Computed values

When Ta2C in P-31m is calculated with DFT-HSE06, the V/N is 14 Å³ per atom. When Ta2C (P-3m1) is measured, the volume is 13.77 Å³/atom (293 K, diffraction).